[r2SCAN+U+rVV10] MnMoBr4 (P-42c, #112): density = 4.23 g/cm³, energy above competing phases = 163 meV/atom
[r2SCAN+rVV10] AgFeCl5 (P-1): net magnetic moment = 0.00 μB per atom
[r2SCAN] aluminum tetraoxycarbide (Cmc21, #36): volume = 12.4 Å³ per atom [measured: volume 12.46 Å³/atom (diffraction)]
[r2SCAN+rVV10] Pd2As (P-62m, #189): net magnetic moment = 0.00 μB per atom
[r2SCAN+rVV10] spinel Lu2CdSe4: bulk modulus = 63 GPa
[r2SCAN+U] BeMnCl4 (I-4, #82): volume = 25.0 Å³ per atom
[r2SCAN] LuYO3 (R3c): volume = 14.0 Å³ per atom
[r2SCAN+rVV10] thallium(III) selenide (Cmc21, #36), no spin: calculated least direct gap = 0.66 eV
[PBE] tetragonal Heusler Mn2RhSn: density = 9.05 g/cm³, energy above competing phases = 96 meV/atom, cohesive energy = 4.32 eV/atom, states at Fermi level = 0.74 per eV per atom
[r2SCAN, on the structure from r2SCAN, of the electrons alone, at long wavelengths] Zn2SeS (P63mc, #186): refractive index in r2SCAN = 2.424, birefringence in r2SCAN = 0.007
[HSE06] Tl2ZnI4 (P21, #4): calculated band gap = 3.55 eV
[r2SCAN] BaTcO3 (Pm-3m, #221): calculated least direct gap = 1.47 eV
[r2SCAN+rVV10] RbS (Cmce, #64): formation energy = -1.09 eV per atom
[HSE06] 2H-WTe2 (P63/mmc): calculated band gap = 1.48 eV [measured: WTe2 (1T' monolayer, Pmn21): band gap 0.06 eV (monolayer, film, ARPES)]
[r2SCAN] MnCo2CuC (P4/mmm): largest atomic moment = 4.03 μB, magnetisation = 1.50 T, size of the spin polarisation at Fermi level = 38 %, lead of parallel spins over the best other order = 50 meV per magnetic atom
[HSE06] K2CoMnO4 (I-4): band gap by HSE06 = 1.18 eV